DFT results

## Nb6Si2BC [C2/m], on the lattice of Zr6Si2BC
TM results
D(E) averaged from about 0.2 eV below to about 0.2 eV above E_F: 0.548 states/eV per atom

## FeAu7 [Fm-3m]
BEEF-vdW results
total magnetic moment per atom: 0.39 μ_B/atom

## C10H22MnN4O16P4 [P-1]
HSEsol results
theoretical E_gap: 4.67 eV

## SrAgAuSiTe3Se [P1]
PET-OMat-S (machine-learned potential) results
average volume per atom: 31.4 Å³/atom

## RuCo4Cu3 [Pmmm]
MACE-MPA-0 (machine-learned potential) results
lowest ω_opt(Γ) (< 0 if imaginary): 110.2 cm⁻¹

## PbB2HfO6 [R-3]
LAK results
hole effective mass (harmonic mean over directions): 1.873 m0

## Au2Ag3 [P2/m]
r²SCAN results
density: 13.70 g/cm3
mean nearest-neighbour (NN) spacing: 2.888 Å
a: 7.109 Å
b lattice parameter: 2.915 Å
c-axis lattice parameter: 8.735 Å
lattice parameter β (conventional cell): 106.0 °

## K6OSe2 [P-3m1], +4.5% shear strain between [1-100] and [0001]
DSH results
theoretical E_gap: 3.83 eV

## Ni3Fe [Pmmn], -2% biaxial strain parallel to (001)
r²SCAN results
D(E) averaged from about 0.2 eV below to about 0.2 eV above E_F: 0.645 states/eV per atom
spin polarization near the Fermi level: -60.39 %
largest local magnetic moment (spin contribution): 3.038 μB
experiment: unstrained Ni3Fe (phase not stated): ordered moment = 2.97 μB (for Fe, ordered alloy, order about 0.9 assumed, neutron diffraction)

## BiHBrI [P3m1]
r2SCAN+D3(BJ) results
CBM effective mass: 0.49 m0

## CsHgCoH6 [P312], at 3 GPa
GGA-PBEsol results
remark: doubtful
hole effective mass (harmonic mean over directions): 6.024 m0

## C6Cl2N2S4 [P21/c], at 4 GPa
rVV10 results
average volume per atom: 14.3 Å³/atom
experiment: C6Cl2N2S4 (P21/c) at ambient pressure: volume = 16.90 Å³/atom (293 K, diffraction)

## Rb3K2LiBi2 [R-3m]
GGA-PBEsol results
lowest ω_opt(Γ) (< 0 if imaginary): 28.30 cm⁻¹

## KCrF2Cl2 [P4/mmm]
GGA-PBEsol results
remark: not the ground state
total magnetic moment per atom: 0.50 μ_B/atom

## Ti2NbAl5 [I4/mmm]
GGA-PBEsol results
remark: without LO-TO splitting
ω_max(Γ): 340 cm⁻¹

## β-InSe [P63/mmc], at 2 GPa
B1WC results
theoretical E_gap: 1.24 eV
experiment: InSe (P63/mmc) at ambient pressure: band gap = 1.28 eV